First-principles data

1. rutile-type zirconium oxide in P42/mnm, (100) slab, slab thickness = 9.7 Å: DFT-LDA CBM depth below vacuum 4.0 eV; vs measured: ZrO2 (phase not stated): electron affinity 2.07 eV
2. BN in F-43m: PW91 cell volume per atom 6 Å³ per atom; vs measured: volume 5.91 Å³/atom (diffraction)
3. TiTaN2 in P-3m1, neutral Ti vacancy, 36-atom cell: GGA-PBE average displacement of first-nearest-neighbor atoms away from the defect site 0.118 angstrom, max. displacement of host atoms 0.186 angstrom
4. post-perovskite calcium iridate, Vac_Ca (q = 0) center, 30-atom host supercell, chemical potentials taken from the elemental phases: DFT-LDA (remark: doubtful: it includes the strain energy of another functional's geometry) formation enthalpy 6.8 eV